r2SCANh run on Zn7BeTi8N16 in P1 finished: mean atomic volume = 11.6 Å3/atom
r2SCAN+rVV10 run on CsEuAsTe3 in P21/c finished: mean atomic volume = 37.2 Å3/atom
r2SCAN run on Ag16Hg8Ge7IrO32 in P1 finished: mean atomic volume = 15.0 Å3/atom
r2SCAN run on Cd16Be7MoO24 in Pm finished: mean atomic volume = 12.6 Å3/atom
r2SCAN run on indium vanadate in P-1 finished: mean atomic volume = 11.3 Å3/atom [measured: InVO4 (Cmcm): volume = 13.53 Å³/atom (diffraction)]
r2SCAN+rVV10 run on Zr5Sb3Se in P63/mcm finished: mean atomic volume = 21.3 Å3/atom
r2SCAN run on Sc11Ga20RuO48 in F222 finished: mean atomic volume = 10.7 Å3/atom
r2SCAN run on Ti8Al4CN3 in P-3m1 finished: mean atomic volume = 13.2 Å3/atom
r2SCAN+rVV10 run on HgGeTe in Imm2 finished: mean atomic volume = 30.5 Å3/atom
r2SCAN run on YRe2 in P63/mmc finished: mean atomic volume = 18.6 Å3/atom
r2SCAN run on Hg8Cd7ReTe8S8 in P1 finished: mean atomic volume = 30.1 Å3/atom
r2SCAN run on NaCeSe2 in R-3m finished: mean atomic volume = 27.9 Å3/atom